## K2ZrWO6 (Fm-3m)
DFT-r2SCAN results
net magnetization: 0.00 Bohr magnetons per atom

## monoclinic Y3Pd2Pt4In3 (C2/m, No. 12)
DFT-PBEsol results
V/N: 19.0 Å^3/atom

## orthorhombic Cs2Ni3Se4 (Fmmm, No. 69)
DFT-r2SCAN results
E_f: -0.78 eV/atom

## rhombohedral TlLaCd2Se4 (R-3m, No. 166)
r²SCAN+rVV10 results
E_f: -1.14 eV/atom

## Pb3LaO4Cl (I4mm)
DD-r²SCANH with spin-orbit coupling results
calculated energy gap: 3.54 eV

## Hg2Sb3Br (C2/c)
r²SCAN+rVV10 results
remark: without LO-TO splitting
highest-frequency Γ mode without LO–TO splitting: 185 1/cm

## orthorhombic GeSO4 (Pnma, No. 62)
DFT-HSE06 results
calculated Eg (direct): 5.72 eV
mass density: 2.74 g/cc

## monoclinic GeS (C2/m, No. 12)
r²SCAN+rVV10 with independent particles and HSE06's gap, at long wavelengths results
Δn(ω→0) in the IPA: 0.221
long-wavelength refractive index (IPA): 2.74
experimental value: GeS (Pnma): refractive index 3.48 (at 589 nm)

## rhombohedral KF3 (R-3m, No. 166)
HSE06, of the electrons alone, at long wavelengths results
Δn: 0.614
refr. index: 1.543

## cubic Mg3Ag (Fm-3m, No. 225)
DFT-r2SCAN results
mass density: 3.83 g/cc
decomposition energy ΔEd (compound minus competing phases): 46 meV per atom
cohesive energy per atom: 2.08 eV/atom
electronic density of states at the Fermi level N(EF): 0.25 per eV per atom

## cubic LiCdBi (F-43m, No. 216)
DFT-PBEsol results
PBEsol (∂P/∂T)_V at 300 K: 1.87 MPa/K
adiabatic temperature rise per unit pressure at 300 K (PBEsol): 10.2 K/GPa

## Th3In4 (R-3)
DFT-PBE results
E_f: -0.28 eV/atom

## rhombohedral Zr5Sn2C3 (R-3m, No. 166)
r²SCAN+rVV10 results
V/N: 16.9 Å^3/atom

## triclinic LiICl4 (P-1, No. 2)
r²SCAN+D4 results
V/N: 25.2 Å^3/atom

## Rb2(N3)Br (P4/mbm)
r²SCAN+rVV10 results
mass density: 3.50 g/cc
decomposition energy ΔEd (compound minus competing phases): -7 meV per atom
cohesive energy per atom: 3.75 eV/atom

## orthorhombic InSBr (Pmmn, No. 59)
r²SCAN+rVV10 results
V/N: 26.1 Å^3/atom

## marcasite-type OsP2
DFT-r2SCAN results
remark: without LO-TO splitting
highest-frequency Γ mode without LO–TO splitting: 538 1/cm

## trigonal SrMgSbH (P3m1, No. 156), temperature: 600, doping: 20
DFT-r2SCAN results
n-type power factor along the best axis relative to the polycrystalline average: 1.39

## trigonal MoTc2B4C (P3m1, No. 156)
DFT-r2SCAN results
net magnetization: 0.00 Bohr magnetons per atom

## orthorhombic ScIrSn (Pnma, No. 62)
r²SCAN+rVV10 results
net magnetization: 0.00 Bohr magnetons per atom

## Ca2NH (Fd-3m)
DFT-r2SCAN results
V/N: 15.9 Å^3/atom
experimental value: volume 16.28 Å³/atom (293 K, diffraction)

## Hf5GaSn3 (P63/mcm)
DFT-r2SCAN results
E_f: -0.53 eV/atom

## orthorhombic SrCu4Ag (Cmmm, No. 65)
DFT-r2SCAN results
net magnetization: 0.00 Bohr magnetons per atom

## orthorhombic ScPtZn (Cmcm, No. 63)
DFT-PBEsol results
300 K nanowire resistivity for a square cross section 8 nm on a side: 18.5 micro-ohm cm